- cubic barium tin sulfide (Ba₆SnS₈) (#225): DFT-PBEsol bulk elastic modulus 43 GPa
- HfRhCuSi2 (I-4m2): revTPSS ΔH_f -0.74 eV atom⁻¹
- monoclinic rubidium potassium gold arsenide (RbKAuAs) (#11): MACE-MPA-0 (machine-learned potential) frequency of the lowest Γ-point optical mode (negative values denote imaginary frequencies) 35.75 cm⁻¹
- cubic Nb-Pt-Ga compound NbPtGa (#216): SCAN ΔH_f -0.94 eV atom⁻¹
- tetragonal Ca-La-Ir-Sn compound CaLaIr₂Sn₂ (#99): r²SCAN+rVV10+SOC DOS within ~0.4 eV of E_F 0.503 states/eV per atom
- orthorhombic Ge₃C (#44): DFT-PBEsol ΔH_f 0.42 eV atom⁻¹
- orthorhombic Y-Ag-Cu-In compound YAgCuIn (#44): DFT-PBEsol calculated VBM–CBM gap 0.00 eV
- NbPt (P4/mmm): r²SCAN+SOC DOS within ~0.4 eV of E_F 0.578 states/eV per atom
- SnGe (Cm): optB88-vdW (remark: doubtful: it includes the strain energy of another functional's geometry) ΔH_f 0.22 eV atom⁻¹
- monoclinic K₂HOCl (#11): sX-LDA calculated VBM–CBM gap 5.05 eV
- tetragonal lanthanum nickel oxide (La₂NiO₂) (#139): hybrid DFT (HSE06) highest Gamma-point phonon wavenumber of the calculated cell 543.4 cm⁻¹
- anti-CdI2-type dititanium oxide (#164), uniaxial strain ∥ [11̄00]: -2%: DFT (r2SCAN) mean transverse strain ε_trans 0.515 %
- trigonal GaSnIO₆ (#149): DFT-PBEsol calculated smallest direct gap 0.866 eV
- CaRh2TlPb (I4mm), at 5 GPa: OFR2 calculated VBM–CBM gap 0.00 eV
- ZnCN2 (C2/m): GW (G0W0@PBE) calculated VBM–CBM gap 3.68 eV [experiment: ZnCN2 (I-42d): band gap = 4.32 eV (indirect gap)]
- rhombohedral lanthanum molybdenum oxide (La₆MoO₁₂) (#148): DFT (r2SCAN) frequency of the lowest Γ-point optical mode (negative values denote imaginary frequencies) 83.94 cm⁻¹, mean high-frequency relative permittivity 4.581, directionally averaged long-wavelength refractive index 2.140, optical birefringence (extraordinary minus ordinary) -0.070
- AlNbO4 (Cmmm): SCAN calculated smallest direct gap 1.843 eV
- trigonal strontium calcium antimonide (SrCa₂Sb₂) (#164): DFT-PBEsol electron band mass 0.54 mₑ
- monoclinic Sc₂TiGeO₇ (#8): DFT-PBEsol (remark: doubtful) hole eff. mass (directional harmonic avg.) 3.860 mₑ
- monoclinic Mg₂Sn₂PAs₃ (#5): DFT-PBEsol (remark: doubtful) mean high-frequency relative permittivity 11.28, directionally averaged long-wavelength refractive index 3.359
- hexagonal lanthanum silver silicide (La₂AgSi₃) (#187): hybrid DFT (HSE06) DOS within ~0.2 eV of E_F 0.453 states/eV per atom
- monoclinic rubidium gallium chloride (RbGaCl₃) (#12): DFT-PBEsol mean high-frequency relative permittivity 2.673, directionally averaged long-wavelength refractive index 1.635
- tetragonal Mg-Ni-Au compound Mg₂NiAu₄ (#139): optB86b-vdW volume per atom 17.4 A^3/atom
- tetragonal Zn₂SnGeN₄ (#82): hybrid DFT (HSE06) volume per atom 12.4 A^3/atom
- orthorhombic Pt-Rh-Cu-Al compound PtRhCuAl₃ (#25), using the PtAgCuAl₃ cell parameters: DFT (r2SCAN) nearest-neighbor distance averaged over all atoms 2.518 Å, average Rh-site bond length (10 nearest neighbors) 2.803 Å
- AgPt2Zn (I-4m2): hybrid DFT (HSE06) (remark: without LO-TO splitting) highest Γ-point phonon frequency 186 cm⁻¹
- monoclinic SrZrSi₂O₇ (#5): DFT-PBEsol static relative permittivity 12.4
- tetragonal indium cadmium fluoride (In₂CdF₄) (#139), biaxially strained by +3.6% in the (001) plane: r²SCAN+rVV10 volume per atom 16.9 A^3/atom
- Rb2Li2ThO4 (C2/m), +2.25% biaxial strain in the (010) plane: DSH calculated smallest direct gap 6.675 eV
- Ti3AuN (Pm-3m), +1% biaxial strain in the (001) plane: DFT (LDA) net spin moment 0.00 μ_B/atom
- cubic beryllium zinc sulfide (BeZn₃S₄) (#215), uniaxial strain ∥ [001]: -0.8%: HSEsol calculated smallest direct gap 3.870 eV
- rhombohedral In₄Se₃S (#160), uniaxial strain ∥ [112̄0]: +1%: rVV10 frequency of the lowest Γ-point optical mode (negative values denote imaginary frequencies) 19.34 cm⁻¹